compound, space group, system, theory, remark, cell volume per atom [A^3/atom], experiment
K₂CdSnI₆, R3, ε_biax = -2% in the (0001) plane, r2SCAN, -, 42.3, -
TiNbCo6, Fm-3m, -, TPSS, -, 11.5, -
ZnAs₂F₁₂, P-1, -, r2SCAN+D3(BJ), -, 11.8, -
Zr₃NbTi₂Ge₄, Amm2, ε_biax = -0.8% in the (100) plane, PET-MAD-S 1.6 (machine-learned potential), -, 17.7, -
Co₃Pt₃NiSn, Amm2, -, r2SCAN, -, 13.9, -
Mn, P6₃/mmc, -, PBEsol, -, 10.4, Mn (I-43m): volume = 12.20 Å³/atom (diffraction)
Rb₄NaAgLi₂Te₄, I-42m, -, PET-OMat-S (machine-learned potential), -, 34.6, -
CrMoAs₂, Pmc2₁, P = 4 GPa, PBEsol, -, 14.4, -
In2Al4As3P3, P3m1, -, LDA, -, 23.0, -
MnFeCo₃Ni₂Pd, C2/m, -, r2SCAN, -, 11.9, -
Ti2ZrRuN4, P-6m2, -, HSE06, -, 10.3, -
C₁₀H₆Cl₂N₂S₂, P-1, P = 4 GPa, r2SCAN+D3(BJ)-ATM, -, 10.4, "C10H6Cl2N2S2 (P-1) at ambient pressure: volume = 12.72 Å³/atom (153 K, diffraction)"
Co6LiZnGa4, I4/mmm, -0.5% biaxial strain in the (100) plane, HSE06, -, 11.3, -
Y₄Hf₂As₅P, Cm, uniaxially strained by -2.4% along [010], PBEsol, -, 21.4, -
Sn4Zn4Te3Se5, Cmm2, -, rev-vdW-DF2, -, 28.4, -
RaPtCl₆, R-3m, ε_biax = +0.75% in the (0001) plane, SG4, -, 26.7, -
Pd3NiSn2Sb6, R-3, +0.5% biaxial strain in the (10-10) plane, PET-MAD-S 1.6 (machine-learned potential), -, 22.7, -
Ti₃Rh₆MnFe₂, C2/m, -, PBEsol, not the ground state, 13.4, -
In4C2SSe, I-4, -, optB88-vdW, -, 21.9, -
Ca₂ScAuS₆, Fm-3m, -, PBEsol, -, 22.1, -
Y₃PdNiCuSi₃, P-6, ε_biax = +1.2% in the (0001) plane, PBEsol, -, 17.4, -
SnMo₂S₅Te, P3m1, -, rev-vdW-DF2, -, 20.4, -
ZrNi₂Si₂, I4/mmm, ε_biax = +1% in the (100) plane, MACE-MPA-0 (machine-learned potential), -, 13.9, unstrained ZrNi2Si2 (I4/mmm): volume = 13.61 Å³/atom (diffraction)
TaCo, Pm-3m, ε_biax = -3% in the (001) plane, r2SCAN, not the ground state; doubtful, 14.1, -
LaNiO6I, P312, -, PBEsol, -, 13.3, -
Ba4SbTe2I, Fmmm, -, PET-OMat-S (machine-learned potential), -, 45.3, -
Sr₃Mg₂P₄, C2/m, ε_biax = -1% in the (100) plane, vdW-DF2, -, 25.4, -
Hg₃SeTe₂, I-4m2, -, PBEsol+D3(BJ), -, 31.5, -
Hg2Zn2SeTe3, P3m1, -, r2SCAN, -, 30.6, -
Ga₄AlP₂As₃, Imm2, -, PBEsol, -, 21.7, -
CaLa₂CoBi, Imma, ε_biax = +0.5% in the (001) plane, SevenNet-l3i5 (machine-learned potential), -, 31.4, -
MoPd₅, P-62m, -, r2SCAN, -, 14.8, -